{"formula": "thortveitite (scandium pyrosilicate)", "sg": "C2/m, No. 12", "xc": "rigid-ion Morse (force field)", "mean atomic volume [A^3/atom]": 11.7, "measured": "volume 11.47 Å³/atom (diffraction)"}
{"formula": "Ga2AlAs3", "sg": "Cm", "xc": "HSE06", "mean atomic volume [A^3/atom]": 22.9}
{"formula": "ZrSnPt2Se8", "sg": "Pm, No. 6", "xc": "rev-vdW-DF2", "mean atomic volume [A^3/atom]": 23.7}
{"formula": "IrNi3Cu6Al2", "sg": "P3m1, No. 156", "xc": "r2SCAN", "mean atomic volume [A^3/atom]": 11.8}
{"formula": "Tl4C2Te5Se", "sg": "C2, No. 5", "xc": "r2SCAN", "mean atomic volume [A^3/atom]": 32.2}
{"formula": "Ba2LaIrO6", "sg": "C2/m", "xc": "PBEsol", "mean atomic volume [A^3/atom]": 15.4}
{"formula": "Ir4Pt6Ni2CuAu3", "sg": "P1, No. 1", "case": "pressure: 6 GPa", "xc": "CHGNet 0.3.0 (machine-learned potential)", "mean atomic volume [A^3/atom]": 14.8}
{"formula": "CdGa3", "sg": "Cmmm", "xc": "PBEsol", "remark": "doubtful: it relaxed to a cell whose proportions differ from the given one's by over 8%", "mean atomic volume [A^3/atom]": 18.7}
{"formula": "CuPtNi2Al2", "sg": "Amm2", "case": "-0.8% uniaxial strain along [001]", "xc": "PET-OMat-S (machine-learned potential)", "mean atomic volume [A^3/atom]": 12.8}
{"formula": "MgCdSTe", "sg": "R3m, No. 160", "xc": "SCAN", "mean atomic volume [A^3/atom]": 28.7}
{"formula": "PdCoFe4", "sg": "P4/mmm, No. 123", "xc": "PBEsol", "mean atomic volume [A^3/atom]": 11.8}
{"formula": "triclinic tetrathiafulvalene (C6H4S4)", "case": "pressure: 2 GPa", "xc": "r²SCAN+D3(BJ)", "mean atomic volume [A^3/atom]": 12.6, "measured": "C6H4S4 (P-1) at ambient pressure: volume 14.46 Å³/atom (100 K, diffraction)"}
{"formula": "Cr2Pd3Pt3", "sg": "Fmmm, No. 69", "case": "AFM, alternating (010) planes", "xc": "PBEsol", "mean atomic volume [A^3/atom]": 14.3}
{"formula": "Cs2InBiI6", "sg": "R3", "xc": "r2SCAN", "remark": "doubtful", "mean atomic volume [A^3/atom]": 49.4}
{"formula": "C5H4N2O3S2", "sg": "P-1, No. 2", "xc": "HSE06+D3(BJ)", "mean atomic volume [A^3/atom]": 11.0, "measured": "volume 11.38 Å³/atom (293 K, diffraction)"}
{"formula": "Zr3Ni4", "sg": "I4/mmm", "xc": "r2SCAN", "mean atomic volume [A^3/atom]": 15.5}
{"formula": "Ti4N3O", "sg": "Cmmm, No. 65", "xc": "PBEsol", "mean atomic volume [A^3/atom]": 9.4}
{"formula": "Ca2Au2Ga3Al", "sg": "Cm", "case": "+1.2% uniaxial strain along [100]", "xc": "PBEsol", "mean atomic volume [A^3/atom]": 19.5}
{"formula": "Y4Zn3Ga", "sg": "R-3m, No. 166", "case": "+3.6% [1-100] uniaxial strain", "xc": "PBEsol", "mean atomic volume [A^3/atom]": 22.2}
{"formula": "CdAl2C", "sg": "P63/mmc", "xc": "PBEsol", "mean atomic volume [A^3/atom]": 14.3}
{"formula": "BaHfSe3", "sg": "P6_3/mmc, No. 194", "xc": "r2SCAN", "mean atomic volume [A^3/atom]": 28.6}
{"formula": "Ba2VO3H", "sg": "Immm, No. 71", "xc": "HSE06", "mean atomic volume [A^3/atom]": 14.8}
{"formula": "vacancy-ordered double perovskite potassium hexabromostannate(IV)", "sg": "Fm-3m, No. 225", "xc": "PBEsol", "mean atomic volume [A^3/atom]": 32.4}
{"formula": "Pd3Au", "sg": "Cmmm, No. 65", "xc": "r²SCAN-L", "mean atomic volume [A^3/atom]": 16.0}
{"formula": "Ag2AlGaO4", "sg": "P2/m, No. 10", "xc": "r2SCAN", "mean atomic volume [A^3/atom]": 11.5}
{"formula": "RbScO2", "sg": "R-3m", "xc": "PBEsol", "mean atomic volume [A^3/atom]": 14.4, "measured": "RbScO2 (P63/mmc): volume 14.63 Å³/atom (diffraction)"}
{"formula": "BaFeN3", "sg": "Pmc21", "xc": "mBEEF", "mean atomic volume [A^3/atom]": 17.7}
{"formula": "NbNi3Si2", "sg": "C2/m, No. 12", "xc": "PBEsol", "mean atomic volume [A^3/atom]": 12.3}
{"formula": "Cd3Mg4SSe6", "sg": "Cm, No. 8", "xc": "r2SCAN", "mean atomic volume [A^3/atom]": 26.8}
{"formula": "In5AlP4As2", "sg": "P3m1, No. 156", "xc": "HSE06", "mean atomic volume [A^3/atom]": 25.7}
{"formula": "SiCl4", "sg": "I-43m", "case": "at 1 GPa", "xc": "r²SCAN+D4", "mean atomic volume [A^3/atom]": 29.1}
{"formula": "ZrPd7", "sg": "Fm-3m, No. 225", "case": "pressure: 3 GPa", "xc": "LAK", "mean atomic volume [A^3/atom]": 16.4}